Calculated properties

CuRuCoNi [F-43m] | PET-OMat-S (machine-learned potential) | lowest optical phonon at the zone centre (negative if imaginary) 176.0 cm⁻¹
PbCuPF [P4/mmm] | DFT-r2SCAN | volume 18.9 Å³/atom
wurtzite CdS, at 3 GPa | DFT-PBEsol | lowest optical phonon at the zone centre (negative if imaginary) 33.63 cm⁻¹
SnMoS4 [P-6m2] | vdW-DF-C09 | lowest optical phonon at the zone centre (negative if imaginary) 41.47 cm⁻¹
PbCdSeTe [R3m], (0001)-plane biaxial strain: -0.5% | DFT-PBE | volume 28.9 Å³/atom
Zn4GeSiO8 [I-4], +4.5% uniaxial deformation along [100] | HSE06@PBE | computed band gap 4.17 eV
NbW2PdSi5 [Cm] | DFT-PBE | density of states within about 0.2 eV of the Fermi level 0.438 states/eV per atom
TiSi2C3 [I-4m2], +2% biaxial strain in the (001) plane | DFT-PBE | energy relative to the unstrained cell 9.093 meV/atom | mean in-plane stress, positive in tension 6.221 GPa
B2NSb [P-4m2] | DFT-PBE | energy of formation 0.65 eV/atom
Na2PtO2 [Immm] | DFT (LDA) (remark: without LO-TO splitting) | top optical phonon 566 cm-1
B2 IrAl | DFT-r2SCAN | mean Fermi velocity 5.043 10⁵ m/s | melting point 2635 K; vs experiment: melting point 2393 K (phase-diagram study by thermal analysis)
2H delafossite CuInO2, (11-20)-plane biaxial strain: +0.8% | PET-MAD-S 1.6+D3(BJ) (machine-learned potential) | volume 13.6 Å³/atom; vs experiment: unstrained CuInO2 (R-3m): volume 13.60 Å³/atom (diffraction)
HgMgS2 [P3m1] | DFT-PBE | elastic constant C13 36.60 GPa | elastic constant C33 85.51 GPa | elastic constant C44 14.54 GPa | Poisson's ratio (Hill average) 0.356 | longitudinal speed of sound in a polycrystal 3.961 km/s | transverse speed of sound in a polycrystal 1.874 km/s
FeNiB2 [Amm2], (001)-plane biaxial strain: -1% | PW91 | net moment 0.24 μB/atom
Ag9InGaBi [P3m1] | DFT-PBE | density of states within about 0.4 eV of the Fermi level 0.333 states/eV per atom
NbSnO4 [R-3m] | SevenNet-l3i5 (machine-learned potential) | bulk modulus 129 GPa
Mo2Ru3Ag3 [Amm2], +1.8% shear strain between [001] and [010] | DFT-PBEsol | mean distance to the nearest neighbour 2.619 Å | shortest distance from Ru to its first shell of neighbours 2.494 Å | longest distance from Ru to its first shell of neighbours 3.153 Å
Mn2Ir4HgGe [R-3m], +3% biaxial strain in the (0001) plane | DFT-PBEsol | density of states within about 0.2 eV of the Fermi level 0.627 states/eV per atom | spin polarisation near the Fermi level 84.88 % | largest spin moment on one atom 3.509 μB
BaCaSn2O6 [P4/mmm] | HSE06@PBE | computed band gap 3.05 eV
NaCl-type AgCl, (001)-plane biaxial strain: +2% | PBE+D3(BJ) | lowest optical phonon at the zone centre (negative if imaginary) 90.54 cm⁻¹ | mean electronic relative permittivity 5.065 | long-wavelength refractive index (mean over directions) 2.251 | birefringence (extraordinary less ordinary index) 0.069; vs experiment: unstrained AgCl (Fm-3m): electronic permittivity 4.04 (square of refractive index), refractive index 2.002 (high-frequency electronic limit, n infinity)
MgZnSe2 [R3m] | PET-OMAD-S (machine-learned potential) | shear modulus (Hill average) 18.88 GPa | Young's modulus (Hill average) 50.59 GPa | elastic constant C11 82.54 GPa | elastic constant C12 39.11 GPa | elastic constant C13 34.53 GPa | elastic constant C33 92.44 GPa
InGa4AlAs6 [P3m1], -0.5% uniaxial deformation along [0001] | DFT-PBEsol | volume 23.5 Å³/atom
InAl2Bi3 [P3m1] | PET-OMat-S (machine-learned potential) | energy of formation 0.09 eV/atom
Tl2Pb2CuO6 [I4/mmm] | DFT-PBE | volume 15.5 Å³/atom
InBi [Pmmn] | PBE+D4 | computed band gap 0.00 eV
Fe3Pd2 [I4/mmm] | PET-OMat-S (machine-learned potential) | lowest optical phonon at the zone centre (negative if imaginary) 63.66 cm⁻¹
rutile SnO2, (001)-plane biaxial strain: -1.6% | DFT (LDA) | energy relative to the unstrained cell 6.153 meV/atom | mean in-plane stress, positive in tension -5.366 GPa
Y3Sc4InN8 [Pm], at 6 GPa | DFT-PBE | longest distance from Sc to its first shell of neighbours 2.402 Å | change in volume -3.208 %
Pt2Hg2O7 [Fd-3m] | MACE-MPA-0 (machine-learned potential) | volume 12.7 Å³/atom
TaMoN2 [P-6] | PET-OMat-S (machine-learned potential) | elastic constant C44 138.4 GPa
Cd3Mg3S5Se [Pmm2] | RPBE | mean electron mass 0.25 m_e
Na2S [P63/mmc] | GW (G₀W₀@PBE) | computed smallest direct gap 3.108 eV